crystal, symmetry, system, functional, remark, result, experiment
monoclinic Ti2Cu3, C2/m, -, WC, doubtful: it includes the strain energy of another functional's geometry, E_form -0.03 eV/atom, Ti2Cu3 (P4/nmm): formation enthalpy = -46.8 kJ/mol (calorimetry)
rhombohedral NaLaSSe, R3m, -, DFT-PBEsol, -, n∞ (orientational average) 2.396; birefringence (ne − no) -0.303, -
A15 Mo3Ir, -, -1% axial strain in the [111] direction, DFT (LDA), -, DOS near EF (about ±0.2 eV) 1.135 states/eV per atom, -
PtRhCuAl, P42/mmc, -, DFT-PBEsol, -, volume 13.2 Å³ per atom, -
orthorhombic YPd, Cmcm, +2.4% axial strain in the [010] direction, MACE-MPA-0 (machine-learned potential), -, volume 23.0 Å³ per atom, -
Ga4AlP4Sb, Imm2, -3% biaxial strain in the (001) plane, hybrid DFT (HSE06), -, lowest optical-branch frequency at the BZ center (negative for an imaginary mode) 63.31 1/cm, -
tetragonal BeOsSn, I4mm, -, LAK, -, hole eff. mass (directional harmonic avg.) 0.188 mₑ, -
Sn3SiGe4, Cm, +3% uniaxial strain along [001], PET-OMat-S (machine-learned potential), -, volume 28.5 Å³ per atom, -
orthorhombic SrAgPO4, Cmcm, -, DFT-PBEsol, -, bulk modulus K 93 GPa, -
V2Te, I4/mmm, -, PET-OMat-S (machine-learned potential), -, lowest optical-branch frequency at the BZ center (negative for an imaginary mode) 104.3 1/cm, -
Ga5AsSb4, Imm2, -, PET-OMAD-S+D3(BJ) (machine-learned potential), -, bulk modulus K 56 GPa, -
trigonal InAl5As3P3, P3m1, -, DFT (r2SCAN), -, "lowest optical-branch frequency at the BZ center (negative for an imaginary mode) 40.71 1/cm; orientation-averaged phonon thermal conductivity at 300 K 24.29 W/(m K); lattice thermal conductivity perpendicular to the c axis at 300 K 31.64 W/(m K); κl,avg (300 K, no isotope scattering) 24.30 W/(m K)", -